Computed values

HISS+SOC predicts that MoNbSe3Te (space group #156) ((0001) plane strained biaxially by -1%) has a calculated Eg of 0.00 eV.

HSE gives cubic BaSi2 ((001) plane strained biaxially by +2.4%) a calculated Eg of 0.31 eV. Experimentally, unstrained BaSi2 (Pnma) has a band gap of 1.24 eV (diffuse reflectance).

GGA-PBEsol predicts that BiAgCu (space group #186) has a calculated Eg of 0.00 eV.

B3PW91 gives hydrophilite (CaCl2) a calculated Eg of 7.39 eV. In the lab, CaCl2 (Pnnm) shows a band gap of 10.5 eV (single crystal, XPS and quantum yield).

DD-RSH-CAM predicts that InAlP2 (space group P3m1) (+3% biaxial strain in the (0001) plane, other dimensions held) has a calculated Eg of 2.04 eV. As measured, Al0.5In0.5P (alloy, F-43m) has a smallest direct gap of 2.69 eV (film, 5 K).

MS0 gives TiAs (space group #194) (under uniaxial strain of +4.5% in the [11-20] direction) a calculated Eg of 0.00 eV.

HSE gives Zr2HfS2Se4 (space group P3m1) a calculated Eg of 0.96 eV.

GAM gives MoWTaAs3 (space group #146) (remark: doubtful: it relaxed to a cell whose proportions differ from the given one's by over 8%) a calculated Eg of 0.00 eV.

HSE gives Bi3Li12Sb (space group #221) a calculated Eg of 0.83 eV.

DD-RSH-CAM predicts that Al2Te3 (space group Cc) has a calculated Eg of 2.33 eV. As measured, Al2Te3 (hexagonal, P63mc) has a band gap of 2.3 eV.

HSE gives WNb3Ta2C6 (space group #156) a calculated Eg of 0.00 eV.

r²SCAN+rVV10 gives PtLa2 (space group #140) a calculated Eg of 0.00 eV.